In experiments on RhIn (Pm-3m), the volume is 16.32 Å³/atom (diffraction). With PBE, we obtain for CsCl-type RhIn a V/N of 17.0 Å3/atom.
With r2SCAN, we obtain for an ultrathin sheet of indium monochloride a VBM depth below vacuum of 5.61 eV.
With PBEsol, we obtain for orthorhombic HfGeSi<sub>2</sub>O<sub>8</sub> in Imm2 (at 20 GPa) a hole effective mass m<sub>h</sub>* harmonically averaged over directions of 1.466 m0.
Calculations on 2H-copper(I) gallium oxide in P6<sub>3</sub>/mmc ((0001) biaxial strain, ε = -1.5%) with PET-OMAD-S (machine-learned potential) yield a strain energy per atom of 4.434 meV per atom and a mean in-plane stress σ<sub>∥</sub> (positive = tensile) of -4.487 GPa.